When WSe₂ (space group P6̄2c) is calculated with optB86b-vdW, the volume is 21.5 Å³ per atom. When WSe2 (P63/mmc) is measured, the volume is 20.15 Å³/atom (diffraction).